DFT results

tetragonal Ga6Au2Gd2Si3 in I4mm / PBE+U / volume: 19.5 Å³ per atom
tetragonal SnCdS2 in P4mm / LDA / volume: 22.6 Å³ per atom
B1 LaAs, -1.2% biaxial strain in the (001) plane / PBE / volume: 29.1 Å³ per atom [experimental value: unstrained LaAs (Fm-3m): volume 29.09 Å³/atom (diffraction)]
PbZrO3 in I4/m / PBE / volume: 18.0 Å³ per atom [experimental value: PbZrO3 (Pbam): volume 14.27 Å³/atom (100 K, diffraction)]
Ga3Al2Sb3Bi2 in R3m, -2% biaxial strain in the (0001) plane / PBEsol / volume: 29.1 Å³ per atom
Si2GeSn in P-4m2, -1.2% biaxial strain in the (001) plane / GFN1-xTB (tight binding) / volume: 24.7 Å³ per atom
trigonal ordered MoS1.5Se0.5 in P-3m1 / PBE+D3(BJ) / volume: 17.8 Å³ per atom
fcc Ca, at 4 GPa / SCAN / volume: 36.3 Å³ per atom [experimental value: Ca (Fm-3m) at ambient pressure: volume 43.63 Å³/atom (299 K, diffraction)]
trigonal Si3C in P3m1, at 1.5 GPa / PBEsol / volume: 14.3 Å³ per atom
rhombohedral RbTe2Se6 in R-3m, at 3 GPa / rev-vdW-DF2 / volume: 31.9 Å³ per atom
orthorhombic Mg3CO in Cmme, at 16 GPa / LDA / volume: 11.8 Å³ per atom
trigonal ZnPb2STe2 in P3m1 / RPBE / volume: 38.7 Å³ per atom
cubic AsCu3 in Pm-3m / PBEsol / volume: 12.5 Å³ per atom [experimental value: AsCu3 (P-3c1): volume 13.48 Å³/atom (diffraction)]
orthorhombic ordered Ge0.8Si0.2 in Imma, -3% biaxial strain in the (010) plane / PBEsol / volume: 21.2 Å³ per atom
tetragonal CaAg2NI in P4/mmm / PBE / volume: 20.8 Å³ per atom
trigonal CrMo2 in P-3m1 / PBE / volume: 14.8 Å³ per atom